DFT results

cubic MoO3 was studied in DFT-r2SCAN, where its GH equals 122.4 GPa, its Hill Young's modulus EH equals 311.8 GPa, its single-crystal elastic constant C11 equals 587.2 GPa, its single-crystal elastic constant C12 equals 51.39 GPa and its single-crystal elastic constant C44 equals 67.91 GPa. Within PET-OMat-S (machine-learned potential), zinc-blende BP (F-43m) is found to have a GH of 149.4 GPa, a Hill Young's modulus EH of 337.1 GPa, a single-crystal elastic constant C11 of 317.1 GPa, a single-crystal elastic constant C12 of 68.16 GPa, a single-crystal elastic constant C44 of 168.8 GPa and a νH of 0.128. When it is measured, the shear modulus is 136 GPa, the Young's modulus is 324 GPa, the C11 is 354 GPa (single crystal, picosecond interferometry at room temperature), the C12 is 100 GPa (293 K), the C44 is 160 GPa (zincblende, 298 K, Brillouin scattering) and the Poisson's ratio is 0.15 (polycrystal, derived from nanoindentation modulus and X-ray bulk modulus). Within DFT (LDA), diamond cubic Si (Fd-3m, cubic) is found to have a GH of 62.12 GPa, a Hill Young's modulus EH of 153.5 GPa, a single-crystal elastic constant C11 of 159.8 GPa, a single-crystal elastic constant C12 of 65.00 GPa and a single-crystal elastic constant C44 of 74.45 GPa. In experiments on it, the shear modulus is 68.9 GPa, the Young's modulus is 165 GPa (bulk), the C11 is 167.4 GPa (diamond structure, elastic wave velocity), the C12 is 64 GPa (cubic, single crystal, 298 K, adiabatic) and the C44 is 80 GPa (cubic). Within DFT-PBE, BaSnSO6 (F-43m, cubic) is found to have a GH of 86.42 GPa, a Hill Young's modulus EH of 208.3 GPa, a single-crystal elastic constant C11 of 233.6 GPa, a single-crystal elastic constant C12 of 59.74 GPa, a single-crystal elastic constant C44 of 86.09 GPa and a νH of 0.205. InGaAl4Sb6 (P3m1, trigonal) was studied in PET-OMat-S (machine-learned potential), where its GH equals 25.47 GPa, its Hill Young's modulus EH equals 64.28 GPa, its single-crystal elastic constant C11 equals 82.72 GPa, its single-crystal elastic constant C12 equals 28.30 GPa, its single-crystal elastic constant C13 equals 22.95 GPa and its single-crystal elastic constant C33 equals 91.42 GPa. Within MACE-MPA-0 (machine-learned potential), CuVTeSe (Pmm2, orthorhombic) (remark: doubtful: it relaxed to a cell whose proportions differ from the given one's by over 8%) is found to have a GH of 8.47 GPa, a Hill Young's modulus EH of 23.94 GPa, a νH of 0.413, an aggregate compressional wave velocity VP of 3.292 km/s, a vt (polycrystal) of 1.266 km/s and a Debye characteristic temperature from elastic data of 145.7 K. rock-salt SrSe (Fm-3m, cubic) was studied in DFT-PBE, where its GH equals 26.97 GPa, its Hill Young's modulus EH equals 66.41 GPa, its single-crystal elastic constant C11 equals 92.70 GPa, its single-crystal elastic constant C12 equals 15.42 GPa and its single-crystal elastic constant C44 equals 21.13 GPa. CsKNiF6 (F-43m) was studied in DFT-PBE, where its GH equals 4.76 GPa, its Hill Young's modulus EH equals 12.99 GPa, its single-crystal elastic constant C11 equals 26.28 GPa, its single-crystal elastic constant C12 equals 11.15 GPa and its single-crystal elastic constant C44 equals 3.45 GPa. Within PET-OMat-S (machine-learned potential), ScGaAl2N4 (P3m1, trigonal) is found to have a GH of 85.30 GPa, a Hill Young's modulus EH of 218.7 GPa, a single-crystal elastic constant C11 of 303.1 GPa, a single-crystal elastic constant C12 of 113.8 GPa, a single-crystal elastic constant C13 of 90.14 GPa and a single-crystal elastic constant C33 of 312.0 GPa. FeCo2Ni (Pmm2, orthorhombic) was studied in MACE-MPA-0 (machine-learned potential), where its GH equals 70.59 GPa, its Hill Young's modulus EH equals 186.8 GPa, its νH equals 0.323, its aggregate compressional wave velocity VP equals 5.597 km/s, its vt (polycrystal) equals 2.862 km/s and its Debye characteristic temperature from elastic data equals 426.7 K. Hg5Se2Te3 (I-4m2) was studied in PET-OMAD-S (machine-learned potential), where its GH equals 12.20 GPa, its Hill Young's modulus EH equals 33.51 GPa, its single-crystal elastic constant C11 equals 66.56 GPa, its single-crystal elastic constant C12 equals 26.13 GPa, its single-crystal elastic constant C13 equals 39.65 GPa and its single-crystal elastic constant C33 equals 51.72 GPa. Within PBE+D3(BJ), ZrSSe (P3m1, trigonal) is found to have a GH of 26.71 GPa, a Hill Young's modulus EH of 64.92 GPa, a single-crystal elastic constant C11 of 123.3 GPa, a single-crystal elastic constant C12 of 25.19 GPa and a single-crystal elastic constant C13 of 9.51 GPa. TlGaSb2 (P-4m2, tetragonal) was studied in vdW-DF-cx, where its GH equals 17.35 GPa, its Hill Young's modulus EH equals 45.29 GPa, its single-crystal elastic constant C11 equals 66.14 GPa, its single-crystal elastic constant C12 equals 20.77 GPa, its single-crystal elastic constant C13 equals 29.85 GPa and its single-crystal elastic constant C33 equals 55.87 GPa. Within PET-OMat-S (machine-learned potential), Ga6PAs2Sb3 (Pm, monoclinic) is found to have a GH of 32.56 GPa, a Hill Young's modulus EH of 80.71 GPa, a νH of 0.239, a theoretical Vickers hardness (Hv, empirical model) of 4.917 GPa, an aggregate compressional wave velocity VP of 4.331 km/s and a vt (polycrystal) of 2.535 km/s. In2GaAlSb4 (Pm, monoclinic) was studied in DFT-PBEsol (remark: doubtful), where its GH equals 22.62 GPa, its Hill Young's modulus EH equals 58.34 GPa, its νH equals 0.290, its theoretical Vickers hardness (Hv, empirical model) equals 3.416 GPa, its aggregate compressional wave velocity VP equals 3.785 km/s and its vt (polycrystal) equals 2.060 km/s. ZrPdNi2Si4 (Pm, monoclinic) was studied in PET-OMat-S (machine-learned potential), where its GH equals 51.20 GPa, its Hill Young's modulus EH equals 136.6 GPa, its νH equals 0.334, its aggregate compressional wave velocity VP equals 5.772 km/s, its vt (polycrystal) equals 2.881 km/s and its Debye characteristic temperature from elastic data equals 395.7 K. Within PET-OMat-S (machine-learned potential), NiCoB2 (P21/m) is found to have a GH of 118.9 GPa, a Hill Young's modulus EH of 312.0 GPa, a νH of 0.312, an aggregate compressional wave velocity VP of 7.705 km/s, a vt (polycrystal) of 4.027 km/s and a Debye characteristic temperature from elastic data of 673.8 K. Within PET-OMat-S (machine-learned potential), Ba3Sr3Mn2N6 (P-6, hexagonal) is found to have a GH of 20.41 GPa, a Hill Young's modulus EH of 51.19 GPa, a single-crystal elastic constant C11 of 48.77 GPa, a single-crystal elastic constant C12 of 10.09 GPa, a single-crystal elastic constant C13 of 38.51 GPa and a single-crystal elastic constant C33 of 101.9 GPa. hexagonal-diamond Ge was studied in MACE-MPA-0 (machine-learned potential), where its GH equals 47.00 GPa, its Hill Young's modulus EH equals 117.1 GPa, its single-crystal elastic constant C11 equals 140.9 GPa, its single-crystal elastic constant C12 equals 49.75 GPa, its single-crystal elastic constant C13 equals 35.70 GPa and its single-crystal elastic constant C33 equals 167.8 GPa. In the lab, Ge (Fd-3m) shows a shear modulus of 54.8 GPa and a Young's modulus of 132 GPa. TaTi3C4 (P-43m, cubic) was studied in PET-OMat-S (machine-learned potential), where its GH equals 54.51 GPa, its Hill Young's modulus EH equals 147.5 GPa, its single-crystal elastic constant C11 equals 217.9 GPa, its single-crystal elastic constant C12 equals 142.1 GPa and its single-crystal elastic constant C44 equals 69.54 GPa. Within PET-OMAD-S+D3(BJ) (machine-learned potential), MgCd2ZnTe4 (I-4, tetragonal) is found to have a GH of 14.46 GPa, a Hill Young's modulus EH of 39.19 GPa, a single-crystal elastic constant C11 of 56.54 GPa, a single-crystal elastic constant C12 of 39.44 GPa, a single-crystal elastic constant C13 of 39.42 GPa and a single-crystal elastic constant C33 of 57.26 GPa. Within DFT-r2SCAN, wurtzite CdSe (P63mc) is found to have a GH of 14.94 GPa, a Hill Young's modulus EH of 40.88 GPa, a single-crystal elastic constant C11 of 72.63 GPa, a single-crystal elastic constant C12 of 44.34 GPa and a single-crystal elastic constant C13 of 37.41 GPa. In the lab, it shows a shear modulus of 15 GPa (polycrystal, 298 K), a Young's modulus of 50 GPa, a C11 of 74.1 GPa (hexagonal, single crystal, 298 K), a C12 of 45.2 GPa (hexagonal, point group 6mm, single crystal) and a C13 of 38.9 GPa (hexagonal, single crystal, 298 K). Within PET-MAD-S 1.6 (machine-learned potential), wurtzite GaN is found to have a GH of 109.6 GPa, a Hill Young's modulus EH of 275.5 GPa, a single-crystal elastic constant C11 of 348.2 GPa, a single-crystal elastic constant C12 of 126.0 GPa, a single-crystal elastic constant C13 of 92.10 GPa and a single-crystal elastic constant C33 of 381.6 GPa. When it is measured, the shear modulus is 121 GPa (wurtzite, single crystal, indentation), the Young's modulus is 308 GPa (single crystal), the C11 is 390 GPa (single crystal, 300 K), the C12 is 145 GPa (298 K), the C13 is 106 GPa (single crystal, 300 K) and the C33 is 398 GPa (wurtzite, single crystal, bulk). CoNi2Al3 (P2/m, monoclinic) was studied in PET-OMat-S (machine-learned potential), where its GH equals 69.53 GPa, its Hill Young's modulus EH equals 182.2 GPa, its maximum phonon frequency at Γ (simulation cell) equals 357.8 1/cm and its E − E(P21/m ordering) equals 1.602 meV per atom. Within DFT (LDA), Cd2Sn2SSe3 (R3m, rhombohedral) is found to have a GH of 27.08 GPa, a Hill Young's modulus EH of 71.98 GPa, a single-crystal elastic constant C11 of 109.0 GPa, a single-crystal elastic constant C12 of 51.21 GPa, a single-crystal elastic constant C13 of 55.31 GPa and a single-crystal elastic constant C33 of 90.51 GPa. LiBiO3 (R-3, rhombohedral) was studied in SevenNet-0+D3(BJ) (machine-learned potential), where its GH equals 24.21 GPa, its Hill Young's modulus EH equals 65.21 GPa, its single-crystal elastic constant C11 equals 155.5 GPa, its single-crystal elastic constant C12 equals 73.65 GPa, its single-crystal elastic constant C13 equals 31.17 GPa and its single-crystal elastic constant C33 equals 93.62 GPa. Within SevenNet-0 (machine-learned potential), TaNb3S8 (P2/m) is found to have a GH of 22.53 GPa, a Hill Young's modulus EH of 57.85 GPa, a νH of 0.284, an aggregate compressional wave velocity VP of 3.968 km/s, a vt (polycrystal) of 2.179 km/s and a Debye characteristic temperature from elastic data of 262.6 K. Within SevenNet-0+D3(BJ) (machine-learned potential), Ti2N2IBr (Pmm2) is found to have a GH of 24.89 GPa, a Hill Young's modulus EH of 62.22 GPa and a νH of 0.250. In2GaAlO6 (R3, rhombohedral) was studied in MACE-MPA-0 (machine-learned potential), where its GH equals 79.49 GPa, its Hill Young's modulus EH equals 207.9 GPa, its single-crystal elastic constant C11 equals 314.4 GPa, its single-crystal elastic constant C12 equals 152.3 GPa, its single-crystal elastic constant C13 equals 109.7 GPa and its single-crystal elastic constant C33 equals 262.8 GPa. TiVGe2 (Pmmm, orthorhombic) was studied in PET-MAD-S 1.6 (machine-learned potential), where its GH equals 48.76 GPa, its Hill Young's modulus EH equals 129.8 GPa, its νH equals 0.331, its aggregate compressional wave velocity VP equals 5.358 km/s, its vt (polycrystal) equals 2.695 km/s and its Debye characteristic temperature from elastic data equals 364.1 K. MgHgZn2Te4 (Cm, monoclinic) was studied in PET-OMat-S (machine-learned potential), where its GH equals 16.57 GPa, its Hill Young's modulus EH equals 43.31 GPa, its νH equals 0.307, its aggregate compressional wave velocity VP equals 3.280 km/s, its vt (polycrystal) equals 1.732 km/s and its Debye characteristic temperature from elastic data equals 180.6 K. Mn2PtPd5 (P4/mmm, tetragonal) was studied in PET-OMat-S (machine-learned potential), where its GH equals 52.76 GPa, its Hill Young's modulus EH equals 141.3 GPa, its single-crystal elastic constant C11 equals 181.9 GPa, its single-crystal elastic constant C12 equals 128.3 GPa, its single-crystal elastic constant C13 equals 128.5 GPa and its single-crystal elastic constant C33 equals 181.7 GPa.